DFT (PBEsol) run on CaAl₂Si₂ (No. 164) finished: volume = 20.6 Å³ per atom [measured: volume = 21.11 Å³/atom (diffraction)]
r2SCAN meta-GGA run on Ta (No. 229) finished: volume = 18.1 Å³ per atom [measured: volume = 18.06 Å³/atom (diffraction)]
DFT (PBEsol) run on TiP (No. 194) finished: volume = 15.3 Å³ per atom
PET-MAD-S 1.6 (machine-learned potential) run on vacancy-ordered double perovskite Rb₂WCl₆ finished: volume = 27.0 Å³ per atom [measured: volume = 27.42 Å³/atom (293 K, diffraction)]
r2SCAN meta-GGA run on cubic CdSe (No. 216) finished: volume = 28.9 Å³ per atom [measured: CdSe (P63mc): volume = 28.05 Å³/atom (diffraction)]
LAK run on ordered Sn₀.₂₅Si₀.₇₅ (No. 156), -1% biaxial strain in the (0001) plane finished: volume = 23.7 Å³ per atom
DFT (PBEsol) run on PtRhCu₂ (No. 119) finished: volume = 13.0 Å³ per atom
DFT (PBE) run on ordered In₀.₅Ga₀.₅N (No. 156) finished: volume = 14.1 Å³ per atom
PET-OMat-S (machine-learned potential) run on α-Sn, -2% uniaxial strain along [111] finished: volume = 36.4 Å³ per atom [measured: unstrained Sn (Fd-3m): volume = 34.19 Å³/atom (diffraction)]
PET-OMAD-S (machine-learned potential) run on Ta₂Si (No. 140), at 8 GPa finished: volume = 15.2 Å³ per atom
DFT-LDA run on NbO (Pm-3m) finished: volume = 11.9 Å³ per atom [measured: volume = 12.44 Å³/atom (diffraction)]
r2SCAN meta-GGA run on TiP-type ZrAs (No. 194), +2% biaxial strain in the (0001) plane finished: volume = 21.0 Å³ per atom [measured: unstrained ZrAs (P63/mmc): volume = 20.16 Å³/atom (diffraction)]
r2SCAN meta-GGA run on Mo (No. 229), +2% uniaxial strain along [111] finished: volume = 15.7 Å³ per atom [measured: unstrained Mo (Im-3m): volume = 15.57 Å³/atom (diffraction)]
EAM (force field) run on Ta2CuAl5 (P4/mmm) finished: volume = 16.1 Å³ per atom
PBE+rVV10L run on CsCl-type ScCd finished: volume = 21.9 Å³ per atom
DFT-LDA run on zinc-blende CdTe (No. 216), +1.5% biaxial strain in the (001) plane finished: volume = 33.2 Å³ per atom [measured: unstrained CdTe (F-43m): volume = 34.01 Å³/atom (diffraction)]
DFT (PBEsol) run on tetragonal TiH₂, at 9 GPa finished: volume = 6.6 Å³ per atom [measured: TiH2 (I4/mmm) at ambient pressure: volume = 7.25 Å³/atom (diffraction)]
DFT (PBE) run on cubic BAs, at 2.5 GPa finished: volume = 13.6 Å³ per atom [measured: BAs (F-43m) at ambient pressure: volume = 13.63 Å³/atom (diffraction)]
DFT (PBE) run on CdHgSSe (P3m1) finished: volume = 28.4 Å³ per atom
r2SCAN meta-GGA run on B2 TiRu (Pm-3m) finished: volume = 14.4 Å³ per atom [measured: volume = 14.47 Å³/atom (diffraction)]
r2SCAN meta-GGA run on AlB2-type ScB₂ (No. 191), +1.6% biaxial strain in the (10-10) plane finished: volume = 10.3 Å³ per atom [measured: unstrained ScB2 (P6/mmm): volume = 10.08 Å³/atom (diffraction)]
DFT (PBEsol) run on MgZnSSe (P3m1) finished: volume = 22.4 Å³ per atom
DFT (PBEsol) run on ScAlN2 (R3m) finished: volume = 12.3 Å³ per atom
PET-OMat-S (machine-learned potential) run on BGaP₂ (No. 115) finished: volume = 15.9 Å³ per atom
DFT (PBEsol) run on SrSi (No. 63) finished: volume = 26.7 Å³ per atom [measured: volume = 27.64 Å³/atom (diffraction)]
PET-OMAD-S (machine-learned potential) run on TiNb₂Ru₃ (No. 123) finished: volume = 15.0 Å³ per atom
DFT (PBEsol) run on antifluorite K₂Se, at 2 GPa finished: volume = 33.4 Å³ per atom [measured: K2Se (Fm-3m) at ambient pressure: volume = 37.69 Å³/atom (diffraction)]
r2SCAN meta-GGA run on Mo₂SiP (No. 187) finished: volume = 14.6 Å³ per atom
DFT-LDA run on zinc-blende AlP (No. 216), at 1.5 GPa finished: volume = 19.7 Å³ per atom
DFT (PBEsol) run on cubic SrF₂, at 10 GPa finished: volume = 14.3 Å³ per atom [measured: SrF2 (Fm-3m) at ambient pressure: volume = 16.26 Å³/atom (diffraction)]
PBEsol+D3 run on ZnAl2O4 spinel (Fd-3m) finished: volume = 9.4 Å³ per atom [measured: volume = 9.44 Å³/atom (diffraction)]
WC run on cubic Ag2O (Pn-3m), at 6 GPa finished: volume = 16.6 Å³ per atom [measured: Ag2O (Pn-3m) at ambient pressure: volume = 17.50 Å³/atom (diffraction)]